Simulation summary

Compound	Space group	System	Method	Remark	Result	measured
In6PAs5	P3m1	+2.4% biaxial strain in the (0001) plane	DFT (r2SCAN)	-	lowest optical phonon at the zone centre (negative if imaginary) 29.70 cm⁻¹	-
Sc2GaAl3N6	C2/m	C2/m order with 57% unlike pairs	PET-OMAD-S (machine-learned potential)	-	volume 9.6 Å³/atom	-
CoNiGe$_{2}$	Pmn2$_{1}$	-	MACE-MPA-0 (machine-learned potential)	-	formation energy -0.28 eV/atom	-
NaCuCoO2	Pnma	-	PBE+U	-	largest spin moment on one atom 2.240 μB	-
Bi2O2Te	R-3m	-	PBE+D3(BJ)	-	volume 21.5 Å³/atom	-
Sr$_{2}$TiSnO$_{6}$	Fm-3m	-	vdW-DF-C09	-	calculated smallest direct gap 3.169 eV	-
Mg$_{3}$PAs	Pmm2	+3% biaxial strain parallel to (010)	DFT-PBEsol	without LO-TO splitting	highest zone-center phonon frequency 347 cm-1	-
MoHfS$_{4}$	Cmmm	-	SCAN	-	density of states within about 0.2 eV of the Fermi level 0.773 states/eV per atom	-
BaPbFeO3	Imm2	at 2.5 GPa	DFT-PBEsol	doubtful	density of states within about 0.2 eV of the Fermi level 0.303 states/eV per atom; spin polarisation near the Fermi level -62.79 %	-
RuPdNi$_{2}$Ge$_{4}$	Pm	-	MACE-MPA-0 (machine-learned potential)	-	bulk modulus 127 GPa	-
NaCl-type potassium bromide	-	-	hybrid DFT (HSE06)	-	calculated smallest direct gap 5.546 eV	band gap 7.4 eV
SrScCu$_{10}$	P6/mmm	under 8 GPa pressure	DFT (r2SCAN)	-	density of states within about 0.4 eV of the Fermi level 0.447 states/eV per atom	-
VW$_{7}$N$_{8}$	P3m1	ε_[0001] = -0.75%, uniaxial	DFT-PBEsol	-	volume 9.8 Å³/atom	-
KSrCO$_{3}$F	P-6m2	+1% biaxial strain parallel to (0001)	DFT-PBE	doubtful	hole mass (harmonic mean over directions) 2.043 m_e	-
zinc-blende aluminum monophosphide	F-43m	-	PET-OMAD-S (machine-learned potential)	-	transverse speed of sound in a polycrystal 4.271 km/s; elastic Debye temperature 517.9 K	Debye temperature 687 K (300 K)
ordered In$_{0.25}$Ga$_{0.75}$Sb	R3m	-	MACE-MPA-0 (machine-learned potential)	-	bulk modulus 46 GPa	-
Mo$_{3}$C	Cmcm	under 6 GPa pressure	DFT-PBE	-	lattice constant a 2.970 Å; lattice constant b 9.236 Å; lattice constant c 7.386 Å; density 9.830 g/cm³; mean distance to the nearest neighbour 2.212 Å; mean distance from the Mo site to its 2 nearest neighbours 2.218 Å	-
Ba$_{3}$ZrTi$_{2}$O$_{9}$	Cmm2	under 7.5 GPa pressure	rigid-ion Morse (force field)	doubtful	volume 12.9 Å³/atom	-
Zn$_{3}$InAlO$_{6}$	R3m	ε_[0001] = +1%, uniaxial	DFT (r2SCAN)	without LO-TO splitting	highest zone-center phonon frequency 684 cm-1	-
ordered SnS$_{1.75}$Se$_{0.25}$	R3m	-	HSE06@PBE	-	calculated band gap 1.64 eV	-
rutile HfO2	P42/mnm	-	DFT-PBE	-	calculated smallest direct gap 3.981 eV	HfO2 (phase not stated): smallest direct gap 5.9 eV
TaNbO$_{5}$	P2/m	-0.5% biaxial strain parallel to (100)	DFT-PBEsol	-	energy relative to the unstrained cell 0.426 meV/atom; mean in-plane stress, positive in tension -0.394 GPa	-
Cs2NaSbCl6	P4/mmm	P4/mmm order with 67% unlike pairs	HSEsol	doubtful: it includes the strain energy of another functional's geometry	energy relative to the Fm-3m order 65.14 meV/atom	-
PtPd$_{5}$Ge$_{2}$Si	Pm	ε_[100] = +2%, uniaxial	PET-OMat-S (machine-learned potential)	-	energy relative to the unstrained cell 0.938 meV/atom; uniaxial stress, positive in tension 1.012 GPa	-
TiSi$_{2}$C$_{3}$	I-4m2	-	HSEsol	-	calculated smallest direct gap 1.639 eV	-
Ni$_{6}$MoSi$_{6}$	P6/mmm	-	DFT-PBE	-	density 6.611 g/cm³; mean distance to the nearest neighbour 2.376 Å; lattice constant a 4.875 Å; lattice constant c 7.525 Å; mean distance from the Ni site to its 10 nearest neighbours 2.420 Å	-
TiTaCN	R3m	at 6 GPa	DFT-PBEsol	-	density of states within about 0.2 eV of the Fermi level 0.307 states/eV per atom; mean Fermi velocity 7.258 10⁵ m/s	-
PtInAl	F-43m	+3.6% biaxial strain in the (001) plane, other dimensions held	DFT (r2SCAN)	-	density of states within about 0.2 eV of the Fermi level 0.388 states/eV per atom; mean Fermi velocity 10.85 10⁵ m/s; energy relative to the unstrained cell 38.38 meV/atom; mean in-plane stress, positive in tension 8.074 GPa	-
copper aluminium ditelluride	P3m1	under 6 GPa pressure	DFT-PBEsol	-	change in volume -8.513 %	-
ordered In$_{0.75}$Ga$_{0.25}$Se$_{0.75}$S$_{0.25}$	P3m1	under 2 GPa pressure	PBE+D3(BJ)	-	hole mass (harmonic mean over directions) 0.148 m_e	-
CsAu$_{3}$O$_{2}$	P-3m1	-	PBEsol+U	doubtful: it relaxed to a cell whose proportions differ from the given one's by over 8%	bulk modulus 17 GPa	-
hexagonal diamond Si	P63/mmc	-	GW (G₀W₀@LDA)	-	calculated band gap 1.05 eV	band gap 1.2 eV (4-layer polytype, optical transmission)